C$_{14}$H$_{12}$N$_{2}$O$_{2}$ (P2$_{1}$/c); HSE; theoretical E$_{gap}$: 2.83 eV
CaYCuS$_{3}$ (Pnma); HSE; theoretical E$_{gap}$: 1.94 eV
Mg$_{2}$PdPt (Fm-3m); r²SCAN; theoretical E$_{gap}$: 0.00 eV
KAgHfSe$_{2}$S (P2$_{1}$/m); r²SCAN+rVV10; theoretical E$_{gap}$: 1.20 eV
C$_{11}$H$_{16}$ClNO$_{2}$ (P-1); HSE; theoretical E$_{gap}$: 4.42 eV
YbCmO4 (R-3m); r²SCAN; theoretical E$_{gap}$: 0.00 eV
La3O3Se (R-3); HSE; theoretical E$_{gap}$: 0.71 eV
La$_{2}$Cu$_{3}$SnGe$_{4}$ (P-4m2); r²SCAN; theoretical E$_{gap}$: 0.00 eV
C9H16Cl2NO8Pr (P-1); HSE (remark: 4f levels left out); theoretical E$_{gap}$: 4.38 eV
Pd$_{2}$NiSn (P4/mmm); HSE; theoretical E$_{gap}$: 0.00 eV
CuGaAlO$_{4}$ (P4$_{1}$22); HSE; theoretical E$_{gap}$: 3.83 eV [experiment: CuGaAlO4 (phase not stated): band gap = 1.87 eV]
ordered W$_{0.5}$Mo$_{0.5}$Se$_{2}$ (Cmm2); GW (G₀W₀@r²SCAN); theoretical E$_{gap}$: 1.40 eV [experiment: W0.5Mo0.5Se2 (monolayer, P63/mmc): optical gap = 1.63 eV (monolayer, 12 K, photoluminescence)]
CaAu$_{4}$Si (Cmcm); HSE; theoretical E$_{gap}$: 0.00 eV
CsAlSi$_{3}$O$_{8}$ (P-1); HSE; theoretical E$_{gap}$: 6.86 eV
Mn6O11F (P1); HSE; theoretical E$_{gap}$: 1.46 eV
Rb$_{2}$U$_{3}$TcO$_{12}$ (R-3m); r²SCAN; theoretical E$_{gap}$: 0.90 eV
Bi$_{25}$GaO$_{39}$ (P1); HSE; theoretical E$_{gap}$: 3.42 eV
CaZnH$_{4}$ (Cmcm); r²SCAN; theoretical E$_{gap}$: 3.40 eV
SmRh$_{2}$Ge$_{2}$ (I4/mmm); r²SCAN (remark: 4f levels left out); theoretical E$_{gap}$: 0.00 eV
C8H6N2O5W (P-1); HSE; theoretical E$_{gap}$: 3.61 eV
RbK3(O2)3 (R-3c); r²SCAN; theoretical E$_{gap}$: 0.00 eV
AgPS$_{2}$ (C2/c); r²SCAN; theoretical E$_{gap}$: 1.72 eV
Sb$_{2}$TeSe$_{2}$ (R-3m); GW (G₀W₀@r²SCAN); theoretical E$_{gap}$: 0.70 eV
Co$_{2}$Mn$_{3}$O$_{8}$ (Pmn2$_{1}$); HSE; theoretical E$_{gap}$: 2.37 eV
AgNO$_{3}$ (R3m); HSE; theoretical E$_{gap}$: 3.49 eV
La$_{2}$EuSi$_{2}$ (P4/mbm); HSE; theoretical E$_{gap}$: 0.00 eV
α-Se$_{2}$Br$_{2}$; HSE; theoretical E$_{gap}$: 2.20 eV
ZrSi64 (P-43m); r²SCAN; theoretical E$_{gap}$: 0.00 eV
Hg4OF6 (P63mc); HSE; theoretical E$_{gap}$: 1.79 eV
La$_{6}$CmO$_{12}$ (R-3); r²SCAN; theoretical E$_{gap}$: 0.96 eV
Sr2IO5 (C2); r²SCAN; theoretical E$_{gap}$: 0.87 eV
SrAu2Bi4 (Cmmm); r²SCAN+rVV10; theoretical E$_{gap}$: 0.00 eV